* Fe6GaSn [P-6m2], 2.5 GPa: GGA-PBEsol net magnetic moment μ 1.64 μB per atom
* SnPtS2Se2, free-standing 2D crystal: GGA-PBE E_vac − E_CBM 4.67 eV
* CdIn2Se2Te2 [Ama2]: MACE-MPA-0 (machine-learned potential) ΔHf -0.49 eV per atom
* Na2Ti3Cl8 [R-3m]: r2SCAN+rVV10 average DOS within approximately ±0.4 eV of the Fermi level 0.434 states/eV per atom, electron spin polarization in an energy window around EF 99.98 %, largest local spin magnetic moment μ_spin 1.665 μB
* IrIn [Pm-3m], +2% biaxial strain in the (001) plane: r²SCAN average DOS within approximately ±0.2 eV of the Fermi level 0.550 states/eV per atom, mean carrier speed at the Fermi energy 3.671 10⁵ m/s
* CsV2F7 [C2/c]: r²SCAN largest local spin magnetic moment μ_spin 1.870 μB
* V2HfSi [Fm-3m]: r2SCAN+rVV10 (remark: doubtful) average DOS within approximately ±0.2 eV of the Fermi level 0.855 states/eV per atom, mean carrier speed at the Fermi energy 2.005 10⁵ m/s
* LuAP [Cm]: r²SCAN ΔHf -3.39 eV per atom
* Li2O [Fm-3m], +3.6% biaxial strain in the (001) plane: rigid-ion Morse (force field) V/N 8.5 Å³/atom; vs observed: unstrained Li2O (Fm-3m): volume = 8.26 Å³/atom (diffraction)
* AlN [F-43m]: GGA-PBEsol V/N 10.5 Å³/atom; vs observed: AlN (P63mc): volume = 10.43 Å³/atom (diffraction)
* CsBiF4 [R-3m]: SevenNet-l3i5 (machine-learned potential) lowest zone-center optical phonon frequency (negative if imaginary) -95.88 cm⁻¹
* Ga3NPAs [P3m1]: GGA-PBE average DOS within approximately ±0.2 eV of the Fermi level 0.095 states/eV per atom
* YPt2Sn2 [I4/mmm]: PET-OMat-S (machine-learned potential) lowest zone-center optical phonon frequency (negative if imaginary) -50.63 cm⁻¹
* BaCdOS [R3m]: GGA-PBE (remark: without LO-TO splitting) highest Γ-point phonon frequency 287 cm⁻¹
* Sn4Ge4Te9S3 [P1], -4.5% uniaxial deformation along [100], cell otherwise fixed: HSE06@PBE calculated min. direct gap 0.753 eV
* PtAgCuAl [Pmmm], -0.8% uniaxial strain along [010]: r²SCAN lattice constant a 3.585 Å, unit-cell parameter b 3.867 Å, c-axis lattice parameter 4.155 Å, mass density 11.34 g cm⁻³, average nearest-neighbor distance 2.637 Å, minimum first-shell distance around Pt 2.637 Å